Computed values

formula; space group; case; lab value; functional; result
hafnium molybdenum silicide Hf2MoSi6; C222; -; -; AM05; volume 14.7 Å³/atom
ordered TaTe1.25Se0.75; Cm; -; -; r²SCAN+D3(BJ); "density of states within about 0.4 eV of the Fermi level 0.510 states/eV per atom; highest zone-centre vibration of the computed cell 237.9 cm⁻¹"
Cu-Ir compound Cu2Ir; Cmcm; -; -; r²SCAN+SOC; density of states within about 0.2 eV of the Fermi level 0.796 states/eV per atom
Ga2S2Te; Cc; uniaxially strained by -3% along [100]; -; GW (G0W0 from PBEsol); calculated band gap 2.72 eV
hafnium tin selenide HfSn2Se6; C2/m; -; -; r²SCAN+D3(BJ); formation energy -0.77 eV/atom
scheelite-type HfSiO4; I4_1/a; +2.4% (110) biaxial strain; -; HSE; calculated smallest direct gap 6.734 eV
anatase (TiO2); -; uniaxially strained by -0.75% along [100]; unstrained TiO2 (anatase, I41/amd): smallest direct gap = 3.98 eV (experiment quoted from earlier work); LDA (VWN); calculated smallest direct gap 2.386 eV
Sc-Ni-Al compound ScNiAl; P6_3/mmc; -; -; LDA; calculated band gap 0.00 eV